Formula  Symmetry  Theory  r2SCAN+U volume at 300 K including vibrational effects [Å3/atom]  measured
KFeO2  I-42d  r²SCAN+U, at 300 K with vibrations  15.99  KFeO2 (Pbca): volume 15.55 Å³/atom (diffraction)
FeAl3O6  R3  r²SCAN+U, at 300 K with vibrations  9.02  -
NiMn(HF₂)₂F₂  P2₁/c  r²SCAN+U, at 300 K with vibrations  11.86  -